Crystal	Symmetry	System	Method	V/N [Å³/atom]	measured
AuAlS2	P2/c	+1.5% uniaxial strain along [001]	PET-OMat-S+D3(BJ) (machine-learned potential)	18.6	-
Ni$_{2}$PdS$_{4}$	Cmmm	at 6 gigapascals	PET-MAD-S 1.6 (machine-learned potential)	14.7	-
Cu2SiS3	Cmc21	-2% uniaxial strain along [100]	r2SCAN meta-GGA	17.3	-
AlB2-type MoB$_{2}$	-	-	OFR2	8.7	volume = 8.14 Å³/atom (diffraction)
ordered Cs$_{0.5}$Na$_{0.5}$H$_{2}$N	Pm	-	r2SCAN meta-GGA	16.4	-
AuCuSi	F$\bar{4}$3m	-	SevenNet-l3i5 (machine-learned potential)	16.1	-
CdI2-type SiS2	P-3m1	-1.5% biaxial strain in the (0001) plane	rVV10	18.2	unstrained SiS2 (I-42d): volume = 21.34 Å³/atom (diffraction)
ordered Sn$_{0.125}$Ge$_{0.25}$Si$_{0.625}$	Pmm2	-3.6% biaxial strain parallel to (100)	OFR2	21.0	-
Sr2PdPtH8	C2/m	-	MACE-MPA-0 (machine-learned potential)	12.7	-
B2 VRu	Pm$\bar{3}$m	-1% biaxial strain parallel to (111)	HSE06 hybrid DFT	13.0	unstrained VRu (Pm-3m): volume = 13.50 Å³/atom (diffraction)
CrAu$_{2}$Pd	P4/mmm	-	DFT (PBEsol)	15.6	-
θ-TaN	P-6m2	-0.75% biaxial strain in the (10-10) plane	DFT (PBEsol)	10.5	unstrained TaN (P-6m2): volume = 10.78 Å³/atom (diffraction)
BaRu$_{2}$BGe$_{2}$	P4/mmm	-	PET-OMAD-S (machine-learned potential)	17.6	-
ordered Mg$_{0.2}$Cd$_{0.4}$Zn$_{0.4}$O	R3m	-2% biaxial strain parallel to (10$\bar{1}$0)	r²SCAN+rVV10	13.1	-
Sr$_{2}$CuInO$_{3}$Te	P4/nmm	-	HISS+SOC	17.8	-
HgBr$_{2}$	P3m1	-	r²SCAN+rVV10	29.3	HgBr2 (Cmc21): volume = 32.73 Å³/atom (diffraction)